{"formula": "Ag3Cl5", "sg": "No. 12", "case": "+1% uniaxial strain along [010]", "xc": "r²SCAN", "lattice constant a [Å]": 11.21, "lattice constant b [Å]": 6.162, "lattice constant c [Å]": 7.919, "density [g/cm³]": 4.256, "mean distance to the nearest neighbour [Å]": 2.461, "shortest distance from Ag to its first shell of neighbours [Å]": 2.454}
{"formula": "C24H28N2O4", "sg": "No. 15", "case": "at 2 GPa", "xc": "r2SCAN+D3(BJ)", "lattice constant a [Å]": 24.39, "lattice constant b [Å]": 5.212, "lattice constant c [Å]": 17.80, "density [g/cm³]": 1.462, "mean distance to the nearest neighbour [Å]": 1.145, "shortest distance from H to its first shell of neighbours [Å]": 1.025, "lab value": "C24H28N2O4 (C2/c): a = 25.558, b = 5.754, c = 18.256 Å (single crystal, 173 K, single-crystal X-ray diffraction, on the paper's own axes)"}
{"formula": "CuAl2PSe2", "sg": "No. 119", "xc": "r²SCAN", "lattice constant a [Å]": 3.894, "lattice constant c [Å]": 16.78, "density [g/cm³]": 4.000, "mean distance to the nearest neighbour [Å]": 2.388}
{"formula": "lanthanum trifluoride", "sg": "No. 194", "case": "-2% uniaxial strain along [0001]", "xc": "PBEsol", "lattice constant a [Å]": 4.141, "lattice constant c [Å]": 7.136, "density [g/cm³]": 6.140, "mean distance to the nearest neighbour [Å]": 2.365, "shortest distance from F to its first shell of neighbours [Å]": 2.357, "longest distance from F to its first shell of neighbours [Å]": 2.680, "lab value": "unstrained LaF3 (P-3c1): density = 5.9 g/cm³ (293 K); unstrained LaF3 (P63/mmc): a = 4.148, c = 7.354 Å (diffraction)"}
{"formula": "NiB4", "sg": "No. 166", "case": "-0.8% biaxial strain in the (0001) plane", "xc": "r²SCAN", "lattice constant a [Å]": 2.880, "lattice constant c [Å]": 15.03, "density [g/cm³]": 4.705, "mean distance to the nearest neighbour [Å]": 1.756, "shortest distance from Ni to its first shell of neighbours [Å]": 2.082, "longest distance from Ni to its first shell of neighbours [Å]": 2.082}
{"formula": "SrZrN2", "sg": "No. 122", "case": "at 6 GPa", "xc": "HSE06", "lattice constant a [Å]": 5.815, "lattice constant c [Å]": 7.809, "density [g/cm³]": 5.203, "mean distance to the nearest neighbour [Å]": 2.175, "shortest distance from Sr to its first shell of neighbours [Å]": 2.534, "longest distance from Sr to its first shell of neighbours [Å]": 2.534}
{"formula": "AgZrNO", "sg": "No. 123", "case": "at 5 GPa", "xc": "r²SCAN", "lattice constant a [Å]": 3.309, "lattice constant c [Å]": 4.392, "density [g/cm³]": 7.908, "mean distance to the nearest neighbour [Å]": 2.196, "shortest distance from N to its first shell of neighbours [Å]": 2.196, "longest distance from N to its first shell of neighbours [Å]": 2.340}
{"formula": "BaLaCuS2Se", "sg": "No. 63", "case": "+1.5% biaxial strain in the (100) plane", "xc": "r²SCAN", "lattice constant a [Å]": 4.160, "lattice constant b [Å]": 13.98, "lattice constant c [Å]": 11.28, "density [g/cm³]": 4.888, "mean distance to the nearest neighbour [Å]": 2.612, "shortest distance from La to its first shell of neighbours [Å]": 2.894}